Computed values

At the PBEsol level, FeCuGa2 (P4/mmm) (-1.2% uniaxial strain along [001]) shows a volume of 12.4 Å³ per atom.
At the DD-RSH-CAM level, TiSb2O6F2 (No. 164) shows a computed smallest direct gap of 4.620 eV.
At the r²SCAN+rVV10 level, NbW2S6 (No. 8) shows a computed band gap of 0.00 eV.
According to evGW0@PBEsol, RbPbAs (P63mc) has a computed band gap of 0.54 eV.
At the PET-OMat-S (machine-learned potential) level, Fe2Pd5Ni2Si (No. 123) shows a shear modulus (Hill average) of 55.80 GPa, a Young's modulus (Hill average) of 149.5 GPa, an elastic constant C11 of 223.7 GPa, an elastic constant C12 of 102.2 GPa, an elastic constant C13 of 137.3 GPa and an elastic constant C33 of 194.4 GPa.
According to r2SCAN, V5RhCd2 (No. 115) has a density of states within about 0.2 eV of the Fermi level of 1.335 states/eV per atom.
According to WC, HfZrSi2 (P4/mmm) (+3% uniaxial strain along [100], other dimensions held) has a computed band gap of 0.00 eV.
According to PBEsol, CoWSb2 (No. 194) (remark: doubtful) has a density of states within about 0.2 eV of the Fermi level of 0.511 states/eV per atom.
According to rev-vdW-DF2, MnFe (No. 187) (P-6m2 order with 64% unlike pairs) (remark: doubtful: it includes the strain energy of another functional's geometry) has an energy relative to the P-3m1 order of 433.5 meV/atom.
At the r²SCAN+rVV10 level, Mg3Ni3P4 (P-43m) shows a density of states within about 0.2 eV of the Fermi level of 0.414 states/eV per atom.
According to LDA, TaMo3SSe7 (No. 6) has a density of states within about 0.4 eV of the Fermi level of 0.319 states/eV per atom.
At the PBEsol level, 3R-CuCNS (-1.6% uniaxial strain along [11-20]) shows a hole mass (harmonic mean over directions) of 0.696 m_e, an energy relative to the unstrained cell of 0.578 meV/atom and a uniaxial stress, positive in tension of -0.619 GPa.
According to PBEsol, half-Heusler TiPtGe (+0.75% uniaxial strain along [110]) has a hole mass (harmonic mean over directions) of 0.656 m_e, an energy relative to the unstrained cell of 0.549 meV/atom and a uniaxial stress, positive in tension of 1.366 GPa.
At the PBEsol level, SnGe2Si13 (No. 111) shows a formation energy of 0.04 eV per atom.
At the PBEsol level, GaAs (P63/mmc) shows a bulk modulus of 83 GPa. Experimentally, GaAs (cubic, F-43m) has a bulk modulus of 75 GPa.
At the r²SCAN+rVV10 level, C6H16I2N2Pd (No. 15) shows a mean electron effective mass of 1.15 electron masses.
According to MACE-MPA-0 (machine-learned potential), Li2ReO3 (No. 167) (remark: not the ground state) has a volume of 9.3 Å³ per atom. Experiment gives Li2ReO3 (R3c) a volume of 8.79 Å³/atom (diffraction).
At the PET-MAD-S 1.6 (machine-learned potential) level, Ca3MgC4N8 (No. 166) shows a volume of 13.6 Å³ per atom.
At the r²SCAN+rVV10 level, Fe2Ga2Se5 (P-3m1) (remark: not the ground state) shows a spin polarisation near the Fermi level of -90.53 % and a largest spin moment on one atom of 3.563 μB.
At the optB88-vdW level, TiGeSi2O8 (No. 143) shows a hole mass (harmonic mean over directions) of 2.067 m_e.
According to r²SCANh, Ca3PBrCl2 (P4/mmm) has a computed smallest direct gap of 2.647 eV.
At the r²SCAN+SOC level, LaCoGa6 (P4/mmm) shows a computed band gap of 0.00 eV.
According to r2SCAN, Ca4Ir2RuPtN4 (No. 69) has a volume of 16.6 Å³ per atom.
According to rVV10, SrSb4O6Br2 (I4/mmm) has a volume of 18.6 Å³ per atom.
According to OFR2, SrSn2 (No. 12) has a density of states within about 0.4 eV of the Fermi level of 0.128 states/eV per atom.
At the PBEsol level, PbAg2GeO4 (No. 23) (at 12 GPa) shows a hole mass (harmonic mean over directions) of 0.780 m_e.
According to HSEsol, Fr3HBr2 (No. 164) (on the lattice of Fr3HCl2) has a bulk modulus of 16 GPa.
At the HSE06+D3 level, xenon (No. 194) (-3.6% biaxial strain in the (0001) plane, other dimensions held) shows a computed smallest direct gap of 7.359 eV, an energy relative to the unstrained cell of 3.206 meV/atom and a mean in-plane stress, positive in tension of -0.199 GPa. Measurements on unstrained Xe (Fm-3m) find an optical gap of 8.36 eV (n=1 exciton in VUV absorption).
At the HISS level, IrFeZn6 (Pmm2) (remark: not the ground state) shows a density of states within about 0.2 eV of the Fermi level of 0.235 states/eV per atom, a spin polarisation near the Fermi level of -9.62 % and a largest spin moment on one atom of 2.926 μB.
According to vdW-DF2, Sr4CrFeO6 (No. 12) has a largest spin moment on one atom of 3.254 μB.
At the rVV10 level, CTe2 (Cmce) (at 4 GPa) shows a volume of 25.8 Å³ per atom.
At the MACE-MPA-0 (machine-learned potential) level, NiAlSn (No. 216) (remark: without LO-TO splitting) shows a highest zone-center phonon frequency of 232 cm⁻¹.